Computed values

PBEsol predicts that In2Au in P-3m1 (at the lattice parameters of CuIn2) has a density of electronic states g(E) within roughly 0.2 eV on either side of the Fermi level of 0.300 states/eV per atom and a mean Fermi speed of 11.31 10⁵ m/s.
PBE+D3(BJ) gives ordered NbS1.5Se0.5 in Pm a density of electronic states g(E) within roughly 0.2 eV on either side of the Fermi level of 0.829 states/eV per atom.
LDA predicts that SnWO5 in I4mm (remark: doubtful) has a hole effective mass (harmonic mean over directions) of 1.528 mₑ.
PBEsol predicts that Cu2LiNaSe2 in Immm (biaxially strained by +2% in the (001) plane) has a lattice parameter a of 5.590 Å, a b of 10.32 Å, a lattice parameter c of 10.61 Å, a density ρ of 3.420 g/cm3, an average nearest-neighbour interatomic distance of 2.405 Å and a minimum first-shell coordination distance d_min of Cu of 2.242 Å.
HSE06 gives ordered Mg0.75Zn0.25O in P4/mmm (P = 10 GPa) a theoretical electronic band gap of 4.83 eV.
LDA gives Ga3In5P3Sb5 in Pm a theoretical electronic band gap of 0.00 eV.
r²SCAN gives TaAs in I4_1md a lowest optical-branch frequency at the BZ center (negative for an imaginary mode) of 123.7 cm⁻¹.
PBEsol gives TaC in P6_3mc (initial structure: P63mc, variant 1) an atomic volume of 13.7 Å³ per atom. As measured, TaC (Fm-3m) has a volume of 11.04 Å³/atom (diffraction).